crystal  space group  case  method  remark  result  observed
Co₂Fe₂Nb₉Si  I4/mcm  -  DFT (PBE)  -  lattice parameter a 13.24 angstrom; cell parameter along the c axis 5.020 angstrom  -
Al₂MgS₂Se₂  C2  -  DFT (r2SCAN)  -  lattice parameter a 12.73 angstrom; unit cell dimension b 5.283 angstrom; cell parameter along the c axis 5.338 angstrom; calculated density 3.035 g cm⁻³; mean nearest-neighbour distance 2.333 angstrom; conventional unit cell angle β 113.8 degrees  -
A15 GeMo₃  -  under 4.5 GPa  DFT (r2SCAN)  -  lattice parameter a 4.912 angstrom; calculated density 10.10 g cm⁻³; mean nearest-neighbour distance 2.529 angstrom; shortest bond length from Ge to its first coordination sphere 2.746 angstrom; longest Ge bond length in the first coordination shell 2.746 angstrom; volume change -1.695 %  GeMo3 (cubic, Pm-3n) at ambient pressure: a = 4.93 Å, density = 9.7 g/cm³
ZrNi2Si2  I4/mmm  -1% biaxial strain in the (001) plane  DFT (r2SCAN)  -  lattice parameter a 3.713 angstrom; cell parameter along the c axis 9.739 angstrom; calculated density 6.549 g cm⁻³; mean nearest-neighbour distance 2.374 angstrom; shortest bond length from Zr to its first coordination sphere 2.872 angstrom; longest Zr bond length in the first coordination shell 3.062 angstrom  unstrained ZrNi2Si2 (I4/mmm): a = 3.75, c = 9.68 Å (diffraction)
CdMn₃Se₂Te₂  R3m  -  DFT (PBEsol)  not the ground state  lattice parameter a 4.304 angstrom; cell parameter along the c axis 42.22 angstrom; calculated density 5.078 g cm⁻³; mean nearest-neighbour distance 2.586 angstrom; shortest bond length from Se to its first coordination sphere 2.501 angstrom; longest Se bond length in the first coordination shell 2.642 angstrom  -
C₂NiO₆Pb  R-3m  -  hybrid DFT (HSE06)  -  lattice parameter a 4.950 angstrom; cell parameter along the c axis 16.50 angstrom; calculated density 5.492 g cm⁻³; mean nearest-neighbour distance 1.516 angstrom; shortest bond length from C to its first coordination sphere 1.281 angstrom; longest C bond length in the first coordination shell 1.281 angstrom  -
Ba₃CaLa₂N₄  Pm  under 3 GPa  DFT (r2SCAN)  -  lattice parameter a 6.479 angstrom; unit cell dimension b 3.735 angstrom; cell parameter along the c axis 10.19 angstrom; calculated density 5.408 g cm⁻³; mean nearest-neighbour distance 2.572 angstrom; shortest bond length from La to its first coordination sphere 2.587 angstrom  -
AgCsRbSb  P2₁/m  -  hybrid DFT (HSE06)  -  lattice parameter a 6.844 angstrom; unit cell dimension b 6.702 angstrom; cell parameter along the c axis 7.433 angstrom; calculated density 4.548 g cm⁻³; mean nearest-neighbour distance 3.262 angstrom; conventional unit cell angle β 106.3 degrees  -
B₄Cr₃  Immm  under uniaxial strain of -1.6% in the [001] direction  DFT (r2SCAN)  -  lattice parameter a 2.913 angstrom; unit cell dimension b 2.937 angstrom; cell parameter along the c axis 12.77 angstrom; calculated density 6.055 g cm⁻³; mean nearest-neighbour distance 1.907 angstrom; shortest bond length from Cr to its first coordination sphere 2.109 angstrom  B4Cr3 (Immm): a = 2.952, b = 2.986, c = 13.02 Å (diffraction, on the paper's own axes); unstrained B4Cr3 (orthorhombic, Immm): density = 5.76 g/cm³
Ti5WRu4  P4/mmm  -  DFT (r2SCAN)  -  lattice parameter a 3.078 angstrom; cell parameter along the c axis 15.59 angstrom; calculated density 9.306 g cm⁻³; mean nearest-neighbour distance 2.665 angstrom; shortest bond length from W to its first coordination sphere 2.726 angstrom; longest W bond length in the first coordination shell 3.206 angstrom  -
SmV2Fe5Co5  Imm2  -  DFT (PBE)  -  lattice parameter a 4.651 angstrom; unit cell dimension b 8.433 angstrom; cell parameter along the c axis 8.441 angstrom  -
FeNaP  P4/nmm  under 4.5 GPa  DFT (r2SCAN)  -  lattice parameter a 3.727 angstrom; cell parameter along the c axis 6.373 angstrom; calculated density 4.119 g cm⁻³; mean nearest-neighbour distance 2.414 angstrom; shortest bond length from Na to its first coordination sphere 2.870 angstrom; longest Na bond length in the first coordination shell 3.727 angstrom  -
Ga₂N₇Sc₃Y₂  R3m  under 6 GPa  DFT (r2SCAN)  -  lattice parameter a 3.206 angstrom; cell parameter along the c axis 53.93 angstrom; calculated density 5.708 g cm⁻³; mean nearest-neighbour distance 2.230 angstrom; shortest bond length from Y to its first coordination sphere 2.329 angstrom; longest Y bond length in the first coordination shell 2.354 angstrom  -
Cu₂LaNaP₂  P-3m1  -  DFT (r2SCAN)  -  lattice parameter a 4.056 angstrom; cell parameter along the c axis 7.992 angstrom; calculated density 5.118 g cm⁻³; mean nearest-neighbour distance 2.574 angstrom  -
YAg2Ga2  I4/mmm  -  DFT (r2SCAN)  -  lattice parameter a 4.266 angstrom; cell parameter along the c axis 10.73 angstrom; calculated density 7.551 g cm⁻³; mean nearest-neighbour distance 2.645 angstrom; shortest bond length from Ag to its first coordination sphere 2.601 angstrom; longest Ag bond length in the first coordination shell 2.601 angstrom  -
tantalum disulfide  R-3m  -  r²SCAN+D3(BJ)  -  lattice parameter a 3.363 angstrom; cell parameter along the c axis 18.12 angstrom; calculated density 6.878 g cm⁻³; mean nearest-neighbour distance 2.465 angstrom; shortest bond length from S to its first coordination sphere 2.465 angstrom; longest S bond length in the first coordination shell 2.465 angstrom  TaS2 (hexagonal): density = 6.86 g/cm³ (298 K)
ordered Sn₀.₇₅Ge₀.₂₅Se  P2/c  -  DFT (PBEsol)  -  lattice parameter a 7.175 angstrom; unit cell dimension b 8.278 angstrom; cell parameter along the c axis 7.166 angstrom; calculated density 6.164 g cm⁻³; mean nearest-neighbour distance 2.876 angstrom; conventional unit cell angle β 109.5 degrees  -
Cu₇W₆  R-3m  under uniaxial strain of +1% in the [1-100] direction  DFT (r2SCAN)  -  lattice parameter a 4.827 angstrom; cell parameter along the c axis 25.83 angstrom; calculated density 14.92 g cm⁻³; mean nearest-neighbour distance 2.480 angstrom; shortest bond length from W to its first coordination sphere 2.428 angstrom; longest W bond length in the first coordination shell 3.055 angstrom  -
Ni3In2Bi  P6/mmm  +1.5% biaxial strain in the (0001) plane  DFT (r2SCAN)  -  lattice parameter a 5.387 angstrom; cell parameter along the c axis 4.304 angstrom; calculated density 9.438 g cm⁻³; mean nearest-neighbour distance 2.661 angstrom; shortest bond length from Bi to its first coordination sphere 2.693 angstrom; longest Bi bond length in the first coordination shell 2.693 angstrom  -
huanzalaite (magnesium tungstate)  -  under uniaxial strain of -0.5% in the [010] direction  hybrid DFT (HSE06)  -  lattice parameter a 4.698 angstrom; unit cell dimension b 5.655 angstrom; cell parameter along the c axis 4.933 angstrom; calculated density 6.897 g cm⁻³; mean nearest-neighbour distance 1.872 angstrom; shortest bond length from W to its first coordination sphere 1.789 angstrom  MgWO4 (P2/c): a = 4.688 Å (single crystal, 293 K, single-crystal X-ray diffraction, on the paper's own axes); unstrained MgWO4 (P2/c): density = 6.89 g/cm³
CoF₅Y  C2/c  -  hybrid DFT (HSE06)  -  lattice parameter a 8.974 angstrom; unit cell dimension b 6.682 angstrom; cell parameter along the c axis 7.526 angstrom; calculated density 3.917 g cm⁻³; mean nearest-neighbour distance 2.049 angstrom; conventional unit cell angle β 114.2 degrees  -
Al₅CoNiTi₄  Pm  biaxially strained by -3% in the (010) plane  DFT (r2SCAN)  -  lattice parameter a 6.595 angstrom; unit cell dimension b 3.049 angstrom; cell parameter along the c axis 8.109 angstrom; calculated density 4.535 g cm⁻³; mean nearest-neighbour distance 2.457 angstrom; shortest bond length from Ni to its first coordination sphere 2.393 angstrom  -
GaAlS3  Cmc21  -  r²SCAN+D3(BJ)  -  lattice parameter a 3.591 angstrom; unit cell dimension b 18.43 angstrom; cell parameter along the c axis 5.861 angstrom; calculated density 3.302 g cm⁻³; mean nearest-neighbour distance 2.275 angstrom  -
vacancy-ordered double perovskite Br₆Rb₂Se  -  under 4 GPa  hybrid DFT (HSE06)  -  lattice parameter a 10.07 angstrom; calculated density 4.741 g cm⁻³; mean nearest-neighbour distance 2.755 angstrom; shortest bond length from Rb to its first coordination sphere 3.561 angstrom; longest Rb bond length in the first coordination shell 3.561 angstrom; volume change -17.89 %  -